Formula  Symmetry  System  Functional  Result  lab value
CoTe$_6$O$_{13}$  P$\bar{1}$  at 300 K  r2SCAN+U  κ$_L$ 1.6 W/m-K; monoisotopic lattice thermal conductivity 1.6 W/m-K; lattice thermal conductivity at a grain size of 100 nm 1.3 W/m-K; phonon thermal diffusivity D$_{ph}$ 0.68 mm²/s; volumetric specific heat at constant volume 2.29 MJ/(m³ K); heat-capacity-weighted anharmonic linewidth-to-frequency ratio in percent 3.7  -
PdSe2  C2/c  at 300 K  r2SCAN  lattice thermal conductivity (κ$_l$) along [100] 8.5 W/m-K; lattice thermal conductivity along the b axis 4.9 W/m-K; κ$_{ph}$ ∥ c 11 W/m-K  PdSe2 (Pbca): thermal conductivity = 25.35 W/(m K) (nanostructure, 7.2 nm, in the basal plane, 295 K, micro-Raman thermometry)
Na$_2$Pd$_3$O$_4$  Immm  at 300 K  r2SCAN  lattice thermal conductivity (κ$_l$) along [100] 32 W/m-K; lattice thermal conductivity along the b axis 22 W/m-K; κ$_{ph}$ ∥ c 5.1 W/m-K  -
La$_2$ThS$_5$  Pnma  at 600 K  r2SCAN  lattice thermal conductivity (κ$_l$) along [100] 1.2 W/m-K; lattice thermal conductivity along the b axis 1.5 W/m-K; κ$_{ph}$ ∥ c 1.3 W/m-K  -
NaInW$_2$O$_8$  P2/c  at 300 K  r2SCAN  lattice thermal conductivity (κ$_l$) along [100] 1.8 W/m-K; lattice thermal conductivity along the b axis 2.7 W/m-K; κ$_{ph}$ ∥ c 5.5 W/m-K  -
tetragonal Rb₂HgSnTe₄  No. 121  calculated at 300 K  r2SCAN+rVV10  lattice thermal conductivity (κ$_l$) along [100] 0.53 W/m-K; lattice thermal conductivity along the b axis 0.53 W/m-K; κ$_{ph}$ ∥ c 0.97 W/m-K  -
BaGeB$_2$S$_6$  P1  at 300 K  r2SCAN  κ$_L$ 3.4 W/m-K; monoisotopic lattice thermal conductivity 3.4 W/m-K; lattice thermal conductivity at a grain size of 100 nm 2.0 W/m-K; phonon thermal diffusivity D$_{ph}$ 2.0 mm²/s; volumetric specific heat at constant volume 1.69 MJ/(m³ K); heat-capacity-weighted anharmonic linewidth-to-frequency ratio in percent 1.2  -
AgInW$_2$O$_8$  C2/c  at 300 K  r2SCAN  lattice thermal conductivity (κ$_l$) along [100] 3.2 W/m-K; lattice thermal conductivity along the b axis 2.4 W/m-K; κ$_{ph}$ ∥ c 5.7 W/m-K  -
Ca3NiTiO6  R-3c  at 300 K  r2SCAN+U  lattice thermal conductivity (κ$_l$) along [100] 2.1 W/m-K; lattice thermal conductivity along the b axis 2.1 W/m-K; κ$_{ph}$ ∥ c 3.3 W/m-K  -
Sr$_6$CaSn(BO$_3$)$_6$  R$\bar{3}$  at 600 K  r2SCAN  lattice thermal conductivity (κ$_l$) along [100] 1.0 W/m-K; lattice thermal conductivity along the b axis 1.0 W/m-K; κ$_{ph}$ ∥ c 1.3 W/m-K  -
Bi$_2$NiMnO$_6$  C2/c  at 600 K  r2SCAN+U  κ$_L$ 1.5 W/m-K; monoisotopic lattice thermal conductivity 1.5 W/m-K; lattice thermal conductivity at a grain size of 100 nm 1.4 W/m-K; phonon thermal diffusivity D$_{ph}$ 0.46 mm²/s; volumetric specific heat at constant volume 3.32 MJ/(m³ K); heat-capacity-weighted anharmonic linewidth-to-frequency ratio in percent 7.7  -
stronadelphite (Sr$_5$(PO$_4$)$_3$F)  -  at 300 K  r2SCAN  lattice thermal conductivity (κ$_l$) along [100] 1.3 W/m-K; lattice thermal conductivity along the b axis 1.3 W/m-K; κ$_{ph}$ ∥ c 1.4 W/m-K  thermal conductivity = 2 W/(m K) (single crystal), thermal conductivity = 2 W/(m K) (undoped)